Computed values

PBEsol run on Cs2HgPo2 (C2/m), +1% uniaxial strain along [001] finished: one-third of the trace of the high-frequency dielectric tensor = 6.037
PBEsol run on MgGa2Se4 (P-42m) finished: elastic stiffness coefficient c33 = 50.48 GPa, elastic stiffness coefficient c44 = 21.88 GPa, νH = 0.293, polycrystalline longitudinal sound velocity = 3.808 km/s, vt (polycrystal) = 2.059 km/s, Debye characteristic temperature from elastic data = 234.5 K
HSE06+BSE run on Lu2S2BrI (Pmm2) finished: n(589 nm) with excitonic effects = 2.378
AM05 run on CrCu3 (Fm-3m) (remark: not the ground state) finished: cell volume per atom = 12.1 Å³/atom
HSE06 run on monoclinic MoWSnSe6 (Cm) finished: calculated E_gap = 0.46 eV
BLYP+D3(BJ) run on monoclinic CdCu2GeTe2Se2 (C2) finished: cell volume per atom = 26.2 Å³/atom
LDA run on SrLu2S2H4 (I4/mmm), -0.5% uniaxial strain along [100] finished: strain energy = 0.186 meV/atom, axial stress under uniaxial loading (tensile positive) = -0.760 GPa
HISS run on MoAl (Cmcm) finished: wavenumber of the lowest-lying optical phonon at the Brillouin zone centre (negative if imaginary) = -40.53 cm⁻¹
PET-OMat-S (machine-learned potential) run on rhombohedral CdLiN (R3m) finished: cell volume per atom = 15.2 Å³/atom
r²SCAN run on SrNiSi2 (R-3m) finished: product of resistivity and electron mean free path in the ab plane = 15.12 10⁻¹⁶ Ω m², ρλ product along [001] = 28.09 10⁻¹⁶ Ω m²
PET-OMAD-S (machine-learned potential) run on β-RbSiH3 finished: G_Hill = 7.32 GPa, E_Hill = 18.07 GPa, νH = 0.234, polycrystalline longitudinal sound velocity = 3.040 km/s, vt (polycrystal) = 1.792 km/s, Debye characteristic temperature from elastic data = 230.0 K
PET-OMat-S (machine-learned potential) run on hexagonal PdCeP (P63/mmc) finished: E_form = -1.21 eV/atom
PET-OMat-S (machine-learned potential) run on rhombohedral Al3ZnSc2 (R-3m) finished: wavenumber of the lowest-lying optical phonon at the Brillouin zone centre (negative if imaginary) = 116.0 cm⁻¹
r²SCAN run on CaMgAu2Sn (F222) finished: near-Fermi-level density of states (DOS, window half-width ≈ 0.4 eV) = 0.482 states/eV per atom, highest Γ-point phonon frequency of the simulation cell = 255.7 cm⁻¹
r²SCAN run on Y2IrPdC (P4/mmm) finished: cell volume per atom = 18.9 Å³/atom
SG4 run on rhombohedral Ga3In2As4Sb (R3m), +2% biaxial strain in the (0001) plane finished: cell volume per atom = 26.7 Å³/atom
HSE06 run on rhombohedral BiAlScLiO6 (R3), -1.5% uniaxial strain along [1-100] finished: calculated Eg^dir = 2.812 eV
HSE06+BSE run on monoclinic Sr2SiF8 (C2/m), +3% uniaxial strain along [001], other dimensions held finished: binding energy of the lowest Q = 0 exciton = 1.527 eV, n(589 nm) with excitonic effects = 1.492
OFR2 run on InAu2Sb (Pmmm) (remark: doubtful) finished: near-Fermi-level density of states (DOS, window half-width ≈ 0.2 eV) = 0.384 states/eV per atom
HSE06 run on tetragonal Rb2PBr5 (I4mm) finished: cell volume per atom = 37.0 Å³/atom
MACE-MPA-0 (machine-learned potential) run on stannite Cu2HgGeS4 (I-42m), -2.25% uniaxial strain along [110] finished: cell volume per atom = 20.4 Å³/atom [experiment: unstrained Cu2HgGeS4 (I-42m): volume = 19.84 Å³/atom (diffraction)]
PET-OMAD-S (machine-learned potential) run on rhombohedral SnCdO3 (R3c) finished: cell volume per atom = 12.4 Å³/atom
rSCAN run on orthorhombic Al3P2As (C222) (remark: doubtful: it includes the strain energy of another functional's geometry) finished: E_form = -0.73 eV/atom
evGW0@r2SCAN run on orthorhombic Ga3InNP2As (Pmm2), -1.5% biaxial strain in the (001) plane finished: calculated E_gap = 0.62 eV
HSE06 run on monoclinic In3Cd3P3Se2S (Cm) finished: calculated Eg^dir = 1.423 eV
BLYP run on LiScNiSi (F-43m), +2.4% biaxial strain in the (001) plane, other dimensions held finished: strain energy = 11.22 meV/atom, mean in-plane stress (negative in compression) = 5.182 GPa
PBEsol run on rhombohedral Cd3BeS2Se2 (R3m) (remark: doubtful) finished: εs = 10.2
rVV10 run on cubic V7Ge (Pm-3) finished: cell volume per atom = 13.7 Å³/atom
r²SCAN run on Cs2KIrO6 (Fm-3m) (remark: doubtful) finished: directional harmonic mean hole mass ⟨1/mh*⟩⁻¹ = 5.375 mₑ
LDA run on HfTaB4 (Immm) finished: near-Fermi-level density of states (DOS, window half-width ≈ 0.2 eV) = 0.227 states/eV per atom
BEEF-vdW run on tetragonal Cu3Nb (P4/mmm) finished: near-Fermi-level density of states (DOS, window half-width ≈ 0.2 eV) = 0.555 states/eV per atom, avg. Fermi velocity vF = 4.980 10⁵ m/s, G_Hill = 49.38 GPa, E_Hill = 132.0 GPa, elastic stiffness coefficient c11 = 217.4 GPa, elastic stiffness coefficient c12 = 83.93 GPa
r²SCAN run on rhombohedral Mg5HgS4Te2 (R3) finished: E_form = -1.19 eV/atom